zinc-blende GaSb in F-43m, point defect Cd<sub>Ga</sub>, x_Cd = 25%
functional: r²SCAN
a: 6.217 angstrom
average of the 4 shortest interatomic distances from the doping site: 2.761 angstrom
atomic volume change ΔΩ/Ω<sub>0</sub>: 4.150 %

Nowotny–Juza LiZnAs
functional: r²SCAN
highest Gamma-point phonon wavenumber of the calculated cell: 378.9 cm^-1

BaFe2P2 in I4/mmm
functional: SevenNet-l3i5 (machine-learned potential)
V/N: 18.1 Å^3/atom
lab value: volume 18.35 Å³/atom (diffraction)

WPtS3Te in P3m1, neutral Pt interstitial, 24-atom cell
functional: rev-vdW-DF2
N(E) within ~0.4 eV of E<sub>F</sub>: 0.416 states/eV per atom

Hf1 O4 Zr1 in P-4m2, point defect Y<sub>Zr</sub>, x_Y = 12.5%
functional: GGA-PBE
a: 3.632 angstrom
lattice parameter c: 5.253 angstrom
average of the 4 shortest interatomic distances from the doping site: 2.243 angstrom
atomic volume change ΔΩ/Ω<sub>0</sub>: 0.989 %

S1 Se1 Zn2 in P3m1, with +3% equibiaxial strain applied parallel to (0001)
functional: GGA-PBE
a: 4.067 angstrom
lattice parameter c: 6.382 angstrom

Mo1 N1 Ti1 (110) surface in Imma, 7.4 Å slab
functional: GGA-PBEsol
average nearest-neighbor distance: 1.980 angstrom
slab thickness d between the centres of the outermost atoms: 5.995 angstrom
shortest interatomic contact: 1.854 angstrom

Mn1 Se1 in R-3m, point defect Fe<sub>Mn</sub>, 1 out of 14
functional: r²SCAN
remark: doubtful: it includes the strain energy of another functional's geometry
substitution energy E<sub>sub</sub>: 1.70 eV

InBN2 in P3m1
functional: GGA-PBEsol
remark: doubtful
static dielectric constant κ: 24.2

Cu4 O3 in I4<sub>1</sub>/amd, neutral point defect O<sub>i</sub>, 28-atom supercell, Cu-rich conditions
functional: SevenNet-0 (machine-learned potential)
defect formation enthalpy ΔH<sub>f</sub>: 0.95 eV

Co2 Fe1, thin film exposing the (0001) face, ≈12-Å-thick layer, film plane {111} in the underlying cubic frame, outermost Co exchanged for Pt
functional: GGA-PBE
net spin moment: 1.56 Bohr magnetons per atom

Au4 In2 Rb1 in I4/mcm, neutral point defect In<sub>Au</sub>, 28-atom simulation cell
functional: r²SCAN
mean outward displacement of first-shell atoms from the defect site: 0.014 angstrom
greatest distance moved by any host atom: 0.264 angstrom

As1 Mn2 (100) surface in P4/nmm, 5.3 Å slab
functional: GGA-PBEsol
work function φ: 4.13 eV

MgCdAl3GaO8 in R3m
functional: MACE-MPA-0+D3(BJ) (machine-learned potential)
K<sub>0</sub>: 178 GPa

Mo1 S2 Se2 V1 in P3m1
functional: DFT-LDA
N(E) within ~0.4 eV of E<sub>F</sub>: 0.409 states/eV per atom
spin polarization near E<sub>F</sub>: -3.45 %
largest on-site spin moment: 0.202 Bohr magnetons

Cu2 S1 Se1 in P3m1, neutral point defect V<sub>Se</sub> (site 1 of 3), 36-atom host supercell, chemical potentials taken from the elemental phases
functional: GGA-PBE
defect formation enthalpy ΔH<sub>f</sub>: 1.57 eV

BaCdPF in P4/nmm
functional: SevenNet-l3i5 (machine-learned potential)
formation energy: -1.84 eV/atom

rock-salt MgS in Fm-3m, (001) surface, 15.7 Å film
functional: r²SCAN
electron affinity χ: 2.34 eV

Mg2InSn in Cmmm
functional: GGA-PBEsol
formation energy: -0.16 eV/atom

Ge1 N8 Si5 in Pm, point defect Ga<sub>Si</sub> (site 3 of 5), 1 out of 10
functional: GFN1-xTB (tight binding)
calculated maximum gap around the Fermi energy: 3.622 eV
calculated gap between the highest occupied and lowest unoccupied levels: 0.000 eV

TaNb2C3 in Immm, (001) surface, 14.3 Å film
functional: GGA-PBE
average nearest-neighbor distance: 2.187 angstrom
slab thickness d between the centres of the outermost atoms: 12.65 angstrom
shortest interatomic contact: 2.090 angstrom

As1 Bi1 Mn2 (11-20) surface in P-6m2, 7.6 Å slab
functional: MACE-MPA-0 (machine-learned potential)
γ<sub>surf</sub>: 0.80 J/m^2

rock-salt SrSe
functional: HSE06@PBE
calculated bandgap: 3.18 eV
lab value: band gap 3.81 eV (NaCl type, single crystal, 2 K, indirect, X conduction band to Γ valence band)

Co1 Ge1 Ni1 Si3, thin film exposing the (11-20) face, ca. 8 Å thick, outermost cobalt exchanged for iridium
functional: GGA-PBE
N(E) within ~0.2 eV of E<sub>F</sub>: 0.370 states/eV per atom